Simulation summary

SrYPtGa [Amm2, No. 38]
functional: PET-OMAD-S (machine-learned potential)
atomic volume: 25.2 Å³/atom

L12 MnPt3 [Pm-3m]
functional: GGA-PBEsol
atomic volume: 14.5 Å³/atom
measured: volume = 14.83 Å³/atom (diffraction)

RaPbSO6 [P312, No. 149]
functional: HISS+SOC
atomic volume: 14.7 Å³/atom

wolframite-type magnesium tungstate, (001) plane strained biaxially by +1%
functional: PET-OMAD-S (machine-learned potential)
atomic volume: 11.1 Å³/atom
measured: unstrained MgWO4 (P2/c): volume = 11.00 Å³/atom (diffraction)

MgScCuP2 [P3m1, No. 156]
functional: PET-MAD-S 1.6 (machine-learned potential)
atomic volume: 17.6 Å³/atom

fergusonite yttrium niobate
functional: GGA-PBEsol
atomic volume: 12.1 Å³/atom
measured: volume = 12.22 Å³/atom (diffraction)

Ga2Al2PAs3 [P3m1, No. 156]
functional: r²SCAN
atomic volume: 22.2 Å³/atom

BaNi2Cu3 [P6/mmm, No. 191]
functional: SG4
atomic volume: 15.2 Å³/atom

SrCuAgGeS3Se [P1], at 2 GPa
functional: PET-OMAD-S (machine-learned potential)
atomic volume: 20.3 Å³/atom

Ca2SnBi [P4/mmm]
functional: r²SCAN
atomic volume: 29.4 Å³/atom

ZrCuAg [P4/nmm]
functional: r2SCAN+SOC
atomic volume: 17.3 Å³/atom

lithium zinc phosphate [I-4, No. 82]
functional: MS-PBEl
atomic volume: 12.2 Å³/atom
measured: LiZnPO4 (Cc): volume = 12.02 Å³/atom (diffraction)

NaRb4NBr2 [R-3m, No. 166]
functional: r²SCAN
atomic volume: 34.6 Å³/atom

Na2La4Ta2S11O [P1, No. 1]
functional: r²SCAN
atomic volume: 22.8 Å³/atom

Heusler FeCo2In [Fm-3m, No. 225]
functional: r2SCAN+rVV10
atomic volume: 13.0 Å³/atom
measured: volume = 11.67 Å³/atom (diffraction)

MoPdGa [P-6m2, No. 187]
functional: GGA-PBEsol
atomic volume: 14.7 Å³/atom

indium antimonide-I
functional: LAK
atomic volume: 37.6 Å³/atom
measured: volume = 34.12 Å³/atom (diffraction)

zinc blende gallium nitride [F-43m, No. 216], uniaxial strain ∥ [111]: +0.75%
functional: TM
atomic volume: 11.5 Å³/atom
measured: unstrained GaN (P63mc): volume = 11.52 Å³/atom (diffraction)

Hf2Al [P63/mmc, No. 194]
functional: MS0
atomic volume: 19.4 Å³/atom

RuW2AlN4 [P3m1, No. 156]
functional: r²SCAN
atomic volume: 11.4 Å³/atom

TaWRu3Co3 [P4mm, No. 99]
functional: r²SCAN
atomic volume: 13.0 Å³/atom

Hg2AuCu [P4/mmm, No. 123]
functional: MACE-MPA-0 (machine-learned potential)
atomic volume: 18.8 Å³/atom

AlInWO6 [P312]
functional: SevenNet-0+D3(BJ) (machine-learned potential)
atomic volume: 10.8 Å³/atom

strontium zinc oxide [R-3m, No. 166], (10-10) plane strained biaxially by -1%
functional: vdW-DF
atomic volume: 19.7 Å³/atom
measured: unstrained SrZnO2 (Pnma): volume = 13.90 Å³/atom (diffraction)